First-principles data

CdPbF6 (R-3) by DFT-LDA → one-third of the trace of the high-frequency dielectric tensor 2.702, n_avg (long-wavelength limit, mean over directions) 1.644, linear birefringence (e-ray index minus o-ray index) 0.040
Ta6Cd3Ag (Amm2) by WC → computed energy gap 0.0 eV
K2TaNbO6 (Imm2), +2% equibiaxial strain in (010) by HSE06 hybrid DFT → computed min. direct gap 3.748 eV
Mg2Cd2SeS3 (P1) by DFT (PBEsol) → cell volume per atom 23 Å³ per atom
Ba2SrCa3As6 (R32) by BEEF-vdW → G_VRH 23.05 GPa, Hill-averaged Young's modulus 57.45 GPa, highest zone-center phonon frequency of the computed cell 213.4 cm-1, BaCaAs2–SrCaAs2 mixing energy (P-6m2 endmembers as reference) 5.524 meV atom⁻¹, Poisson's ratio (Voigt–Reuss–Hill average) 0.246, polycrystalline longitudinal sound velocity 4.090 km/s
ZnHg3Te4 (R3m) by DFT-LDA → formation energy -0.2 eV atom⁻¹
InYO2 (P63/mmc), on the lattice of InBiO2 by rev-vdW-DF2 → electronic DOS in a window of about ±0.2 eV centered on the Fermi energy 0.190 states/eV per atom
PtRhCuAl3 (I4/mmm) by r2SCAN meta-GGA (remark: doubtful: the cell and its end members may not have kept one structure) → Rh2CuAl3–Pt2CuAl3 mixing energy (P4/mmm endmembers as reference) 8.857 meV atom⁻¹
K2Mg3PbP4 (C222) by r2SCAN meta-GGA → ρ 3.040 g/cm³, average distance from each atom to its closest neighbor 2.810 Å, unit-cell edge length a 6.105 Å, b 14.13 Å, c 6.109 Å, ⟨dNN⟩ (Pb site, 4-fold coordination) 2.633 Å
RuPdSi (P4/nmm) by AM05 → electronic DOS in a window of about ±0.4 eV centered on the Fermi energy 0.948 states/eV per atom
Bi2SO6 (Ccce) by r2SCAN meta-GGA → ρ 7.571 g/cm³, average distance from each atom to its closest neighbor 1.852 Å, unit-cell edge length a 5.750 Å, b 14.44 Å, c 5.771 Å, ⟨dNN⟩ (S site, 4-fold coordination) 1.483 Å
Ba2Ga3Si (P-6m2) by HSE06 hybrid DFT → computed energy gap 0.0 eV
VAu (P2/m) by vdW-DF3-opt1 → cell volume per atom 15 Å³ per atom
Hf2RhAu3 (P4mm), uniaxial [110] strain of +0.5% by HSE06 hybrid DFT → cell volume per atom 18 Å³ per atom
Ba2AlTaO6 (Fm-3m) by r2SCAN meta-GGA → ρ 7.576 g/cm³, average distance from each atom to its closest neighbor 2.147 Å, unit-cell edge length a 7.975 Å, mean separation ⟨d⟩ between barium and its 12 closest neighbors 2.820 Å
Cu2SnTe3 (Imm2) by DFT (PBEsol) → cell volume per atom 28 Å³ per atom
Ag2Au2Sn (Cm) by r2SCAN meta-GGA → formation energy 0.0 eV atom⁻¹
MgS (F-43m) by HSE06+BSE → 589 nm refractive index with excitonic contributions included 2.239; vs experiment: MgS (halite structure, Fm-3m): refractive index = 2.27 (at 589 nm)
MgZnO2 (P-4m2) by DSH → computed energy gap 5.1 eV; vs experiment: MgZnO2 (alloy, P63mc): band gap = 4.5 eV (film)
Heusler MnCo2Ge by PBEsol+DMFT → maximum PM-phase persistent d-shell moment 3.402 μ_B, largest instantaneous d-shell magnetic moment 3.583 μ_B
L12 Pt3Ni by HISS (remark: doubtful) → cell volume per atom 14 Å³ per atom
CdInGaSe2Te2 (C2), -1.2% uniaxial strain along [001] by r2SCAN meta-GGA → unit-cell edge length a 8.539 Å, b 11.54 Å, c 6.084 Å, ρ 5.372 g/cm³, average distance from each atom to its closest neighbor 2.550 Å, shortest bond length from In to its first coordination sphere 2.622 Å
CaSnN2 (I-42d) by DFT (PBEsol) → conduction-band effective mass 0.24 m₀
TiNBr (R-3m), uniaxial [11-20] strain of -3% by MACE-MPA-0+D3(BJ) (machine-learned potential) (remark: without LO-TO splitting) → maximum zone-center phonon frequency (no LO-TO splitting) 534 cm-1
Mo5Nb3 (P4/mmm) by vdW-DF-cx → electronic DOS in a window of about ±0.2 eV centered on the Fermi energy 0.495 states/eV per atom
MgPt2In (I4/mmm), +1.5% equibiaxial strain in (001) by r²SCAN-L → cell volume per atom 17 Å³ per atom
Cu3AsS4 (P-43m), +1% biaxial strain in the (111) plane by PET-MAD-S 1.6 (machine-learned potential) → cell volume per atom 18 Å³ per atom; vs experiment: unstrained Cu3AsS4 (Pmn21): volume = 18.37 Å³/atom (diffraction)
TiRhCuGa (F-43m) by PET-OMat-S (machine-learned potential) (remark: without LO-TO splitting) → maximum zone-center phonon frequency (no LO-TO splitting) 229 cm-1
Hf6NbCr2In3 (Cmmm) by LDA (VWN) (remark: doubtful: it includes the strain energy of another functional's geometry) → Hf2CrIn–Hf2NbIn mixing energy (P4/mmm endmembers as reference) 18.05 meV atom⁻¹
TiPd7 (Fm-3m) by r2SCAN meta-GGA → electronic DOS in a window of about ±0.2 eV centered on the Fermi energy 1.002 states/eV per atom
SrCa3O4 (Pm-3m), +3% equibiaxial strain in (001) by r²SCAN+D3(BJ)-ATM → lowest q = 0 optical phonon frequency ν_opt (minus sign if imaginary) 125.1 cm-1, one-third of the trace of the high-frequency dielectric tensor 3.514, n_avg (long-wavelength limit, mean over directions) 1.875, linear birefringence (e-ray index minus o-ray index) 0.009
NbVW2 (Cmmm) by BEEF-vdW → cell volume per atom 16 Å³ per atom